DFT results

Compound, Symmetry, System, Method, Remark, Result, observed
Ba2SrRuO6, Fm-3m, -, PBEsol, doubtful: two programs disagree under PBEsol, polycrystalline shear modulus in the Voigt-Reuss-Hill approximation 28.89 GPa; Hill-averaged Young's modulus 79.93 GPa; νH 0.383; longitudinal sound speed in the polycrystalline material 5.020 km/s; polycrystalline transverse sound velocity 2.183 km/s; elastic-constant Debye temperature TD 295.5 K, -
ZrW3, Immm, -, PET-OMAD-S (machine-learned potential), -, polycrystalline shear modulus in the Voigt-Reuss-Hill approximation 78.58 GPa; Hill-averaged Young's modulus 210.5 GPa; νH 0.340; longitudinal sound speed in the polycrystalline material 4.514 km/s; polycrystalline transverse sound velocity 2.224 km/s; elastic-constant Debye temperature TD 290.3 K, -
WZn12, Im-3, -, r2SCAN+rVV10, -, electronic DOS in a window of about ±0.4 eV centered on the Fermi energy 0.266 states/eV per atom, -
BaSrY2O5, P-1, +0.75% biaxial strain in the (001) plane, optPBE-vdW, -, computed direct band gap 3.342 eV, -
Li2MoF6, P312, -1% biaxial strain in the (0001) plane, PET-OMat-S (machine-learned potential), -, mean atomic volume 12 Å^3/atom, unstrained Li2MoF6 (P42/mnm): volume = 11.21 Å³/atom (diffraction)
Na2ReF6, P-3m1, -, OFR2, doubtful: it includes the strain energy of another functional's geometry, enthalpy of formation -2.3 eV/atom, -
Sn2H7N3O2, P-1, -, optB86b-vdW, -, computed energy gap 2.7 eV, -
Mg9Te2SeC9, P-62m, -, SevenNet-l3i5 (machine-learned potential), -, enthalpy of formation -0.1 eV/atom, -